Computed values

[PBEsol] ScHfW4 (F-43m): calculated Eg = 0.0 eV
[PET-MAD-S 1.6+D3(BJ) (machine-learned potential)] In2Ga2STe2Se (Pm): ΔEf = -0.6 eV per atom
[HISS] La2PdCuGe2 (P-6m2): calculated Eg = 0.0 eV
[PBEsol] Cu2AuZn3 (P4/mmm) (remark: without LO-TO splitting): highest-frequency Γ mode without LO–TO splitting = 202 cm^-1
[r2SCAN] Ba3Al2 (P-3m1): mean atomic volume = 43 A^3/atom
[HSE06] Y2CuZnP2O2 (P-4m2): density of states N(E) averaged over approximately EF ± 0.2 eV = 0.165 states/eV per atom, G_Hill = 42.66 GPa, isotropic Young's modulus in the Voigt–Reuss–Hill (VRH) scheme = 110.3 GPa, single-crystal elastic constant C11 = 188.8 GPa, single-crystal elastic constant C12 = 60.26 GPa, single-crystal elastic constant C13 = 53.20 GPa
[GFN1-xTB (tight binding)] Ga2Al3P3As2 (Imm2): mean atomic volume = 22 A^3/atom
[PBEsol] AuPO4 (C2/c): mean atomic volume = 14 A^3/atom
[N12] KAgO2 (Pmmm): calculated minimum direct band gap = 1.156 eV
[PBEsol] GeSn6C (P3m1): mean atomic volume = 28 A^3/atom
[r²SCAN-L] Bi2SiO5 (Cmc21): mean atomic volume = 14 A^3/atom
[PBEsol] MgLaAl2 (P4/mmm): ΔEf = -0.2 eV per atom
[BEEF-vdW] CdSiTeO6 (P312): lowest Γ-point phonon frequency excluding acoustic modes (imaginary reported as negative) = 122.4 cm^-1
[r2SCAN] Co4Sb3AsS4 (P1): mean atomic volume = 16 A^3/atom
[PBEsol] BaAl2O4 (P6322), +0.75% uniaxial strain along [1-100]: calculated Eg = 3.9 eV; vs experimental value: BaAl2O4 (P63): optical gap 6.5 eV (roughly, at 10 K, by ultraviolet excitation spectroscopy, on a powder)
[PBEsol] In2Al3As4Sb (R3m): mean atomic volume = 26 A^3/atom
[HISS] Zr2InAl (P4/mmm), -1% biaxial strain parallel to (100): lowest Γ-point phonon frequency excluding acoustic modes (imaginary reported as negative) = 109.0 cm^-1
[r2SCAN] Mg3SrO4 (Cmmm) (remark: without LO-TO splitting): highest-frequency Γ mode without LO–TO splitting = 597 cm^-1
[SevenNet-l3i5 (machine-learned potential)] Mg2Zn2S3Te (R3m): mean atomic volume = 24 A^3/atom
[PBEsol+D3] KLi2As (Pmmn): ΔEf = -0.6 eV per atom
[PBEsol] CdMg3O4 (Cmmm): G_Hill = 92.07 GPa, isotropic Young's modulus in the Voigt–Reuss–Hill (VRH) scheme = 230.4 GPa, Poisson's ratio (Hill) = 0.251, longitudinal sound speed in the polycrystalline material = 7.454 km/s, transverse elastic wave velocity in the polycrystal = 4.296 km/s
[HSE06] InGa3P3Sb (R3m), fixed InAl3P3Sb cell: calculated Eg = 0.3 eV
[r2SCAN] NaK2P (Fm-3m): lowest Γ-point phonon frequency excluding acoustic modes (imaginary reported as negative) = 19.38 cm^-1, ne − no = 0.000
[SOGGA] W3Mo3Pt2 (P-4m2): mean atomic volume = 15 A^3/atom